DFT results

AlTc2Ti3 (P4/mmm, no. 123); r2SCAN; density 6.64 g/cm³; energy above competing phases -8 meV/atom; cohesive energy 5.61 eV/atom; states at Fermi level 0.61 per eV per atom
SnTi3O (Pm-3m, no. 221), j: 0.0, double counting: fixed, bands: r2scan, kelvin: 600; r2SCAN+DMFT at 600 K with J = 0 eV and a fixed double counting, paramagnetic; paramagnet's gap by DMFT 0.0 eV; mass enhancement by DMFT 1.29; electronic heat capacity coefficient γ by DMFT, per formula unit 30.6 mJ/(mol K²); paramagnet's largest lasting local moment along one axis by DMFT 0.22 μB; largest instantaneous local moment along one axis by DMFT 1.451 μB
AlSiCN (P3m1, no. 156); HSE06; calculated band gap 4.41 eV
wurtzite beryllium monoxide; r2SCAN; volume 6.8 Å³ per atom [measured: volume 6.90 Å³/atom (diffraction)]
Be5Hf (P6/mmm, no. 191); derived from VASP (r2SCAN) and from the RPA on formation and cohesion (on r2SCAN's orbitals); excess of the RPA's formation energy over the functional's 0.03 eV per atom
AlScCO (R-3m, no. 166); r2SCAN+rVV10; shear modulus 131 GPa; Young's modulus 318 GPa
ZrCrCuSe4 (P4122, no. 91), double counting: fixed, bands: pbesol, kelvin: 600; PBEsol+DMFT at 600 K with a fixed double counting, paramagnetic; paramagnet's gap by DMFT 0.3 eV; lasting local moment by DMFT 3.29 μB; largest instantaneous local moment along one axis by DMFT 3.50 μB
orthorhombic MgSiN2 (Pna21); diffusion Monte Carlo on cohesion (with LDA's fixed nodes); cohesive energy by diffusion Monte Carlo 5.351 eV per atom
Sn6NiLa2 (Amm2, no. 38); r2SCAN; volume 26.7 Å³ per atom
Ce2PbH2 (I4/mmm); r2SCAN; bulk modulus 54 GPa
CdHg2TeSe2 (Cmc21, no. 36); r2SCAN+rVV10; volume 30.7 Å³ per atom
Ca2SbH (Cmcm, no. 63); r2SCAN; volume 24.1 Å³ per atom
Cu2RbS3 (C2/m, no. 12); r2SCANh; mass that the first step takes up as O2 1.6 %
InCaO2Cl (C2/m, no. 12); r2SCAN; formation energy -2.38 eV per atom
Al2TeSe2 (I41md, no. 109); DD-r2SCANH with spin-orbit coupling; excess of the least direct gap over the band gap by DD-r2SCANH 0.09 eV
B3 beryllium telluride; r2SCAN; formation energy -0.47 eV per atom
CaB2C2 (I4/mcm); HSE06; calculated least direct gap 1.69 eV
Ruddlesden-Popper Cr2Sr3O7; r2SCAN+U (remark: the magnetic order is undecided); net magnetic moment 0.00 μB per atom
barite-type barium selenate; the RPA on formation and cohesion (on r2SCAN's orbitals); formation energy by the RPA -1.95 eV per atom; cohesive energy by the RPA 4.28 eV per atom [measured: formation enthalpy -1145 kJ/mol (orthorhombic)]
Ti4N (C2/m, no. 12), (10-1) facet; r2SCAN; surface energy 2.10 J/m²
CoLa2Ba2Te2O12 (R-3, no. 148); HSE06; calculated band gap 3.94 eV
double perovskite RuLa2LiO6; r2SCAN+rVV10; formation energy -2.77 eV per atom
Y6Sb5Te (C2/m, no. 12); r2SCAN; formation energy -1.46 eV per atom
Fe9Ga (R-3m), double counting: fixed, bands: pbesol, kelvin: 600; PBEsol+DMFT at 600 K with a fixed double counting, paramagnetic; paramagnet's gap by DMFT 0.0 eV; paramagnet's largest lasting local moment along one axis by DMFT 2.23 μB; largest instantaneous local moment along one axis by DMFT 2.56 μB
Ti2Fe4O9 (Cc, no. 9), (11-1) facet; r2SCAN; surface energy 1.11 J/m²
AlZnON (Pmc21, no. 26); AFQMC on cohesion (with the RPA's size correction); cohesive energy by AFQMC 4.872 eV per atom; share of the cohesive energy that comes from correlation 36 %
CsTe4 (P21/c, no. 14); r2SCAN+rVV10; bulk modulus 18 GPa
Ga4Ba3 (Immm, no. 71); r2SCAN; density 5.01 g/cm³; energy above competing phases 31 meV/atom; cohesive energy 2.99 eV/atom; states at Fermi level 0.82 per eV per atom
MnNdSi (P4/nmm, no. 129); r2SCAN (remark: 4f moments left out); net magnetic moment 0.00 μB per atom
La16Al13 (P-62m); r2SCAN (remark: the magnetic order is undecided); net magnetic moment 0.01 μB per atom
lithium iodide (P63mc, no. 186); HSE06; calculated band gap 5.48 eV [measured: LiI (P63mc): optical gap 6.12 eV (film, exciton spectrum)]
Mg3Al2Se6 (R3); r2SCAN+rVV10; formation energy -1.22 eV per atom